compound  symmetry  case  expt.  theory  remark  result
Co2NI  P3m1  -  -  DFT-PBE  doubtful  density of states within about 0.2 eV of the Fermi energy 1.029 states/eV per atom; average v_F 1.815 10⁵ m/s; spin polarisation of the electronic states near the Fermi level -2.93 %; largest atomic spin magnetic moment 1.286 μB
tungsten mononitride  P63mc  fixed NbN cell  -  LDA (VWN)  -  density of states within about 0.2 eV of the Fermi energy 0.807 states/eV per atom; average v_F 3.635 10⁵ m/s
Li2NiIn  F-43m  -  -  DFT (r2SCAN)  -  density of states within about 0.2 eV of the Fermi energy 0.449 states/eV per atom; average v_F 7.077 10⁵ m/s
ordered Zr0.5Ti0.5N  P4/mmm  under 6 GPa  -  DFT-PBE  -  density of states within about 0.2 eV of the Fermi energy 0.419 states/eV per atom; average v_F 7.217 10⁵ m/s
Na3Sb  Pmm2  +0.8% uniaxial strain along [010]  -  DFT (r2SCAN)  doubtful  density of states within about 0.2 eV of the Fermi energy 0.215 states/eV per atom; average v_F 7.019 10⁵ m/s
MoReS2Se2  P-6m2  -  -  r2SCAN+rVV10  -  density of states within about 0.2 eV of the Fermi energy 0.381 states/eV per atom
ScTaB2  Pmn21  +0.75% uniaxial strain parallel to [010]  -  DFT (LDA)  -  density of states within about 0.2 eV of the Fermi energy 0.524 states/eV per atom
HgAl2CSi  P3m1  under 3 GPa  -  DFT (LDA)  doubtful  density of states within about 0.2 eV of the Fermi energy 0.364 states/eV per atom
Al2TeS  Fmmm  at 1 GPa  -  rev-vdW-DF2  -  density of states within about 0.2 eV of the Fermi energy 0.110 states/eV per atom
In2NAs  R3m  -1% biaxial strain in the (0001) plane  -  DFT-PBEsol  -  density of states within about 0.2 eV of the Fermi energy 0.203 states/eV per atom; average v_F 3.682 10⁵ m/s
Ag2CuSn  P21/m  (001)-plane biaxial strain: +3%, cell clamped out of plane  -  DFT (r2SCAN)  -  density of states within about 0.2 eV of the Fermi energy 0.255 states/eV per atom; E_strained − E_unstrained 18.56 meV/atom; average in-plane stress (tensile positive) 5.227 GPa
CoPt2NiGe4  Pm  +1.6% uniaxial strain along [100]  -  DFT (LDA)  -  density of states within about 0.2 eV of the Fermi energy 0.367 states/eV per atom
Hf3MoN2  Amm2  -  -  DFT-PBEsol  -  density of states within about 0.2 eV of the Fermi energy 0.472 states/eV per atom
HfTaC2  P4/mmm  -  HfTaC2 (alloy, Fm-3m): Young's modulus = 523.8 GPa  rev-vdW-DF2  -  density of states within about 0.2 eV of the Fermi energy 0.263 states/eV per atom; average v_F 8.188 10⁵ m/s; modulus of rigidity (Hill average) 220.4 GPa; aggregate Young's modulus Y (VRH) 529.5 GPa; second-order elastic constant C11 574.3 GPa; second-order elastic constant C12 189.0 GPa
Ni2PtPd  Pmmm  -  -  RPBE  -  density of states within about 0.2 eV of the Fermi energy 1.456 states/eV per atom; average v_F 2.605 10⁵ m/s; spin polarisation of the electronic states near the Fermi level -64.20 %; largest atomic spin magnetic moment 0.790 μB
ordered Sn0.5Ge0.5Se2  P-3m1  -1.2% uniaxial strain parallel to [0001]  -  DFT (LDA)  -  density of states within about 0.2 eV of the Fermi energy 0.197 states/eV per atom; E_strained − E_unstrained 0.212 meV/atom; uniaxial tensile stress (negative in compression) -0.251 GPa
C7Sn  Cm  -  -  DFT (r2SCAN)  -  density of states within about 0.2 eV of the Fermi energy 0.205 states/eV per atom
body-centered cubic niobium  -  -  -  DFT (LDA)  -  density of states within about 0.2 eV of the Fermi energy 1.451 states/eV per atom; average v_F 5.831 10⁵ m/s
MgAg4Cd2Sn  R-3m  -  -  TPSS  -  density of states within about 0.2 eV of the Fermi energy 0.269 states/eV per atom
rutile MoO2  P42/mnm  +3.6% uniaxial strain along [001]  -  DFT (r2SCAN)  doubtful  density of states within about 0.2 eV of the Fermi energy 0.183 states/eV per atom; spin polarisation of the electronic states near the Fermi level 100 %
NbMoN2  P-6m2  fixed HfMoN2 cell  -  DFT-PBE  -  density of states within about 0.2 eV of the Fermi energy 0.511 states/eV per atom; average v_F 3.553 10⁵ m/s
RhAuPb4  I422  under biaxial strain of +1% in the (001) plane  -  DFT-PBE  -  density of states within about 0.2 eV of the Fermi energy 0.556 states/eV per atom; E_strained − E_unstrained 1.452 meV/atom; average in-plane stress (tensile positive) 1.026 GPa
PdAuSn8  C222  +3% uniaxial strain along [010]  -  DFT (LDA)  -  density of states within about 0.2 eV of the Fermi energy 0.395 states/eV per atom; E_strained − E_unstrained 3.374 meV/atom; uniaxial tensile stress (negative in compression) 1.598 GPa
CdSnHg2Se4  Pmmm  fixed CdSnHg2S4 cell  -  DFT (r2SCAN)  -  density of states within about 0.2 eV of the Fermi energy 0.167 states/eV per atom
LaZn  Pm-3m  fixed YZn cell  -  DFT-PBE  -  density of states within about 0.2 eV of the Fermi energy 0.923 states/eV per atom; average v_F 4.951 10⁵ m/s
GaBAsBi  R3m  -  -  r2SCAN+rVV10  -  density of states within about 0.2 eV of the Fermi energy 0.350 states/eV per atom
SnAl2  P6222  -  -  DFT (LDA)  -  density of states within about 0.2 eV of the Fermi energy 0.496 states/eV per atom
Cd2Sn2S3Te  Pmmm  fixed Pb2Sn2S3Te cell  -  BLYP  -  density of states within about 0.2 eV of the Fermi energy 0.195 states/eV per atom
CuZn  Pm-3m  fixed AuZn cell  -  DFT (LDA)  -  density of states within about 0.2 eV of the Fermi energy 0.279 states/eV per atom; average v_F 13.23 10⁵ m/s
ordered W0.5Mo0.5N  Pmm2  -  -  DFT (LDA)  -  density of states within about 0.2 eV of the Fermi energy 0.516 states/eV per atom
Ag2InSn  Cmmm  +2% biaxial strain in the (010) plane  -  PW91  doubtful  density of states within about 0.2 eV of the Fermi energy 0.362 states/eV per atom
Ga3AlN2As2  P3m1  under 5 GPa  -  DFT-PBE  -  density of states within about 0.2 eV of the Fermi energy 0.139 states/eV per atom